Calculations on rhombohedral LiAsF₆ (space group R-3) (+3% equibiaxial strain in (10-10), other strain components zero) with GGA-PBE yield a calculated electronic band gap of 4.9 eV.
Calculations on monoclinic InGa₂P₃ (indium gallium phosphide) (space group Cm) with GGA-PBEsol yield a volume of 22 A^3/atom.
Calculations on rhombohedral CdSnSbBi (space group R3m) (ε_biax = -0.75% in the (0001) plane) with GGA-PBEsol yield a strain perpendicular to the (0001) plane of 0.672 %.
With MACE-MPA-0 (machine-learned potential), we obtain for In3Al2As5 (space group Imm2) a Debye temperature from elastic constants of 256.7 K.
With HSE, we obtain for rhombohedral SnTiO₃ (tin titanium oxide) (space group R-3) a calculated electronic band gap of 2.5 eV. In experiments on it, the band gap is 1.82 eV (powder, diffuse reflectance).
Calculations on monoclinic Hf₂ZrTaSe₈ (hafnium zirconium tantalum selenide) (space group P2/m) with r²SCAN yield a calculated electronic band gap of 0.0 eV.
With GGA-PBEsol, we obtain for orthorhombic Ru-Co-Al compound RuCoAl (space group Cmcm) (+3% equibiaxial strain in (001), other strain components zero) a net magnetic moment μ of 0.7 μB per atom.
Calculations on rhombohedral Sn₄PbGe₅ (tin lead germanide) (space group R3m) with GFN1-xTB (tight binding) (remark: without LO-TO splitting) yield a highest phonon wavenumber at q = 0 (without LO–TO splitting) of 238 cm-1.
With LDA, we obtain for monoclinic Fe₂GaAs (iron gallium arsenide) (space group P2₁) a volume of 12 A^3/atom.
With HSE, we obtain for a freestanding sheet of TiSnTe₄ (titanium tin telluride) a calculated electronic band gap of 0.0 eV.
With GGA-PBEsol, we obtain for TiMo3C4 (space group C2/m) a volume of 10 A^3/atom.
With GGA-PBEsol, we obtain for hexagonal K-Co-Ni-In compound KCoNiIn₉ (space group P-6m2) (ε_biax = -2.4% in the (10-10) plane) a volume of 22 A^3/atom.
Calculations on tetragonal HfZr₂Ti₂N₅ (hafnium zirconium titanium nitride) (space group I4/mmm) (ε_biax = +2.4% in the (110) plane) with GGA-PBE yield a volume of 12 A^3/atom.
With r²SCAN, we obtain for tetragonal CdSnO₂ (cadmium tin oxide) (space group P4/nmm) (under 3 GPa) a volume of 19 A^3/atom.
Calculations on monoclinic WMo₃S₁₂ (tungsten molybdenum sulfide) (space group Pm) with LDA (remark: doubtful: it includes the strain energy of another functional's geometry) yield an E_f of -0.4 eV atom⁻¹.
Calculations on monoclinic Pd-Cu-Al-Sn compound PdCu₄Al₄Sn (space group Cm) with PET-OMat-S (machine-learned potential) yield an E_f of -0.3 eV atom⁻¹.